Simulation summary

ordered AlP₀.₅As₀.₅ (P3m1), -1% biaxial strain parallel to (0001) / PBE+D3(BJ) / theoretical electronic band gap 1.2 eV
Al₄GaInSb₆ (P3m1) / PBE0@PBE / theoretical electronic band gap 1.5 eV
ordered Rb₀.₅K₀.₅Cl (P4/mmm), +1.5% strain along the [100] axis, no transverse cell relaxation / hybrid DFT (HSE06) / theoretical electronic band gap 6.1 eV
C₃Si₅ (P4̄3m) / HSE06+D3(BJ) / theoretical electronic band gap 0.0 eV
Bi₂ClLaO₄ (P4/mmm) / GW (G0W0 from PBE) / theoretical electronic band gap 1.9 eV; vs experimental value: Bi2ClLaO4 (P21/c): band gap = 2.79 eV (powder, optical absorption edge)
Al₄CuRu (P4/mmm), under +2.25% shear between [100] and [001] / DFT-PBE / theoretical electronic band gap 0.0 eV
Cu₃NbO₄ (P4̄3m) / hybrid DFT (HSE06) / theoretical electronic band gap 1.9 eV
alpha-GeTe (R3m) / hybrid DFT (HSE06) / theoretical electronic band gap 0.6 eV; vs experimental value: band gap = 0.6 eV (distorted rock salt)
Se₂W, isolated sheet, biaxial in-plane strain ε = +0.5% / DFT-PBEsol / theoretical electronic band gap 1.6 eV
CaSnNCl (R3m), on the lattice of PbSnNCl / DFT-PBEsol / theoretical electronic band gap 1.5 eV
ordered Sc₀.₅Al₀.₅N (P3m1), uniaxial [0001] strain of +0.75% / hybrid DFT (HSE06) / theoretical electronic band gap 4.5 eV
Pt3SSe5 (P3m1), on the lattice of Sn3SSe5 / rev-vdW-DF2 / theoretical electronic band gap 0.4 eV
O₂SnZn (P4mm), at the lattice parameters of CdSnO₂ / HSE06@PBE / theoretical electronic band gap 2.1 eV
Co2Ni2SiGe3 (Pm) / DFT-PBE / theoretical electronic band gap 0.0 eV
Bi₄IO₄P (C2/m) / DFT (r2SCAN) / theoretical electronic band gap 0.6 eV
CdHf₄O₁₀Zn (Amm2) / DFT-PBEsol / theoretical electronic band gap 3.6 eV
Ga3AlP4 (Amm2), +1.5% biaxial strain in the (001) plane, other dimensions held / PBE0@PBE / theoretical electronic band gap 2.8 eV
KMnH3 (Pm-3m) / DFT-PBEsol / theoretical electronic band gap 1.0 eV
Al₄O₈Si (C2/m), 1.5 GPa / HSE06@PBE / theoretical electronic band gap 6.7 eV; vs experimental value: Al4O8Si (mullite, Pbam) at ambient pressure: band gap = 7.7 eV (single crystal, electron energy loss)
ZnSnF6 (Pm), -1% biaxial strain in the (100) plane / HSE06@PBE / theoretical electronic band gap 4.1 eV
AlSb, +1.5% biaxial strain parallel to (110) / HSE06@PBE / theoretical electronic band gap 1.5 eV; vs experimental value: unstrained AlSb (F-43m): band gap = 1.63 eV (300 K)
ordered W₀.₅Mo₀.₅O₃ (P4mm) / PBEsol0 / theoretical electronic band gap 1.9 eV
AgAl₂Ni (R3̄m) / revTPSS / theoretical electronic band gap 0.0 eV
AlGaIn₂N₄ (P3m1), 10% unlike-species pairs, P3m1 ordering / DFT-PBEsol / theoretical electronic band gap 0.3 eV
GeSi2O6 (C2) / DFT (r2SCAN) / theoretical electronic band gap 5.6 eV
AlC₅Ta₃Zr (R3m), uniaxial [0001] strain of -1.5% / DFT (LDA) / theoretical electronic band gap 0.0 eV
zinc-blende InN, uniaxial [111] strain of +2% / DFT (LDA) / theoretical electronic band gap 0.0 eV; vs experimental value: unstrained InN (zincblende, F-43m): band gap = 0.61 eV (direct)
YTaO4 (P-4m2) / GW (G0W0 from PBE) / theoretical electronic band gap 3.6 eV; vs experimental value: YTaO4 (P2/c): optical gap = 5.1 eV (at an unstated temperature, from absorption and luminescence, on a powder)
ordered CdSe₀.₂₅Te₀.₇₅ (P3m1) / HSEsol / theoretical electronic band gap 1.0 eV
MoS₃SeW (P3m1), -1% biaxial strain parallel to (0001) / PBE+D3(BJ) / theoretical electronic band gap 0.8 eV
Y3GaO6 (R3) / hybrid DFT (HSE06) / theoretical electronic band gap 5.7 eV; vs experimental value: Y3GaO6 (Cmc21): band gap = 5.49 eV (powder, UV-visible absorption)
Cl₄Zr (P2/c), 8 GPa / HSE06@PBE / theoretical electronic band gap 4.4 eV